Calculated properties

crystal  symmetry  theory  atomic volume [A^3/atom]  measured
zircon LuVO4  -  HSE06+D3  12.5  volume = 12.80 Å³/atom (298 K, diffraction)
tetragonal Mo2N  -  OFR2  11.8  volume = 11.76 Å³/atom (diffraction)
Ti3GeC2  P63/mmc  vdW-DF3-opt2  12.2  -
L10 PtHg  -  B3LYP  18.7  volume = 16.88 Å³/atom (diffraction)
tetragonal Ag2 Cs2 S4 Ti1  #132  PBEsol  26.6  volume = 27.35 Å³/atom (153 K, diffraction)
monoclinic Bi1 O12 Pb3 V3  #9  HSEsol  16.1  -
Bi2Hg3S2Cl8  C2/m  PBEsol  26.4  volume = 26.40 Å³/atom (293 K, diffraction)
Mg3Cd  P63/mmc  BLYP  22.7  -
orthorhombic ordered GaSn0.5Ge0.5S3  #43  r2SCAN+D4  23.7  volume = 23.79 Å³/atom (298 K, diffraction)
monoclinic Mn1 P1 S3  #12  PBE  23.8  -
spinel ZnCr2Se4  -  PBE  21.2  -
Ag2Nb(S2)(P2S6)  Pnma  MS2  21.6  volume = 20.92 Å³/atom (diffraction)